Crystal; Symmetry; System; Theory; Result; measured
B1 indium(III) phosphide; -; -0.75% uniaxial strain parallel to [111]; DFT-r2SCAN; volume 20.7 Å³/atom; unstrained InP (F-43m): volume = 25.41 Å³/atom (diffraction)
Mo3TiC2Sn2; P3m1; -; PBEsol+SOC; density of states within about 0.2 eV of the Fermi level 0.547 states/eV per atom; -
NiCuTe; F-43m; -2% biaxial strain in the (001) plane; DFT-r2SCAN; "density 8.463 g/cm³; mean distance to the nearest neighbour 2.517 Å; shortest distance from Ni to its first shell of neighbours 2.517 Å; longest distance from Ni to its first shell of neighbours 2.517 Å; strain normal to the (001) plane 3.279 %"; -
Al5N2PAs2; R3m; -; DFT-PBEsol; formation energy -0.49 eV/atom; -
As1 Au2 Cu1 Te4; I4̄2m, No. 121; -; DFT-PBEsol; lowest optical phonon at the zone centre (negative if imaginary) 34.81 cm⁻¹; -
ordered SnSe₀.₇₅S₀.₂₅; Cm, No. 8; -; BEEF-vdW; formation energy -0.40 eV/atom; -
MgHfAg4; Cmmm; -; DFT-PBEsol; lowest optical phonon at the zone centre (negative if imaginary) 26.65 cm⁻¹; -
Cd2 Hg1 Se1 Te2; Cm, No. 8; +1.12% shear, axes [001] and [010]; DFT-PBEsol; lowest optical phonon at the zone centre (negative if imaginary) 26.78 cm⁻¹; -